Calculated properties

[DFT-PBEsol] Cd2Mg3ZnS6 (space group Cm): E_f = -1.1 eV/atom
[LAK] Li2ZnBr4 (lithium tetrabromozincate) (space group I-4, tetragonal): calculated band gap = 4.6 eV
[DFT-PBEsol] Cs3NaTe (cesium sodium telluride) (space group Pm-3m, cubic): calculated lowest direct bandgap = 0.556 eV
[optB88-vdW] AsSBr (space group P-1, triclinic), external pressure of 6 GPa: mean atomic volume = 22 Å^3/atom
[DFT-r2SCAN] Rh3PdGa2 intermetallic (space group P2/m, monoclinic): mass density = 11.06 g/cm^3, mean nearest-neighbour distance = 2.579 Å, a-axis lattice constant = 4.447 Å, unit-cell edge length b = 2.905 Å, unit-cell parameter c = 6.551 Å, ∠(a, c) of the conventional cell = 100.4 degrees
[DFT-r2SCAN] L12 Rh3Nb: electronic density of states near the Fermi level (within about 0.4 eV) = 0.580 states/eV per atom
[TM] VIrGa intermetallic (space group I4mm, tetragonal): electronic density of states near the Fermi level (within about 0.2 eV) = 0.741 states/eV per atom, average Fermi velocity = 3.077 10⁵ m/s
[DFT-HSE06] ordered Cs1.5Rb0.5Te (space group P-4m2, tetragonal), under biaxial strain of +1.5% in the (001) plane: calculated lowest direct bandgap = 2.552 eV, E_strain = 1.560 meV/atom, mean in-plane stress σ_∥ (positive = tensile) = 0.286 GPa
[DFT-PBEsol] ordered Al0.25Ga0.75Y (space group P4/mmm, tetragonal) (remark: without LO-TO splitting): highest-frequency Γ mode without LO–TO splitting = 264 cm^-1
[PET-MAD-S 1.6 (machine-learned potential)] Ru2AlP (space group P4/mmm): G_H = 110.1 GPa, isotropic Young's modulus in the Voigt–Reuss–Hill (VRH) scheme = 282.4 GPa, C11 = 431.4 GPa, C12 = 117.1 GPa, C13 = 127.7 GPa, C33 = 347.6 GPa
[DFT-r2SCAN] Mo2RuCu intermetallic (space group Fm-3m, cubic): calculated band gap = 0.0 eV
[DFT-PBEsol] HfTi2MoN4 (hafnium titanium molybdenum nitride) (space group P3m1, trigonal): C33 = 561.9 GPa, C44 = 91.93 GPa, Poisson's ratio (Voigt–Reuss–Hill average) = 0.302, aggregate compressional wave velocity V_P = 7.381 km s⁻¹, isotropic aggregate V_S = 3.934 km s⁻¹, Debye temperature from elastic constants = 608.6 K
[DFT-HSE06] BeLiVO4 (beryllium lithium vanadium oxide) (space group I-4, tetragonal), under biaxial strain of +1.5% in the (100) plane: calculated band gap = 5.3 eV
[DFT-r2SCAN] LaZn3 intermetallic (space group Pmmn, orthorhombic): electrical resistivity at 300 K = 50 micro-ohm cm
[DFT-HSE06] ScB3N4 (space group Pm, monoclinic): calculated band gap = 2.0 eV
[DFT-HSE06] Li2SnF6 (lithium hexafluorostannate) (space group P-31m, trigonal): calculated lowest direct bandgap = 7.851 eV
[DFT-PBEsol] ZrAgGa intermetallic (space group P6_3/mmc, hexagonal): mean atomic volume = 18 Å^3/atom
[PET-OMat-S (machine-learned potential)] Ru3Zn intermetallic (space group P-6m2, hexagonal), under biaxial strain of -1% in the (10-10) plane: minimum optical phonon frequency ω_min at the Γ point (imaginary modes negative) = 95.98 cm^-1
[DFT-r2SCAN] RbLi2VO4 (rubidium lithium vanadium oxide) (space group I-42m, tetragonal), at the lattice parameters of KLi2VO4: mean nearest-neighbour distance = 1.914 Å, ⟨d⟩ from the Rb site to its 4 NNs = 2.605 Å
[DFT-PBEsol] Pb4CdS5 (space group I4/m): average electron effective mass = 0.20 m_0
[HSE06+D3] ordered BiSeI0.5Br0.5 (space group Pm, monoclinic), +0.8% [001] uniaxial strain (remark: without LO-TO splitting): highest-frequency Γ mode without LO–TO splitting = 183 cm^-1
[DFT-HSE06] Cd2ZnSe3 (space group P3m1): calculated band gap = 1.6 eV; vs lab value: Cd2ZnSe3 (alloy, P63mc): band gap 1.99 eV (295 K, photoluminescence)
[DFT-PBEsol] La2Se3 (lanthanum sesquiselenide) (space group R-3c, rhombohedral): calculated lowest direct bandgap = 2.304 eV; vs lab value: La2Se3 (I-43d): band gap 2.3 eV
[DFT-HSE06] SrCr2C2 (strontium chromium carbide) (space group I4/mmm, tetragonal), under biaxial strain of -1% in the (001) plane (remark: doubtful; without LO-TO splitting): highest-frequency Γ mode without LO–TO splitting = 586 cm^-1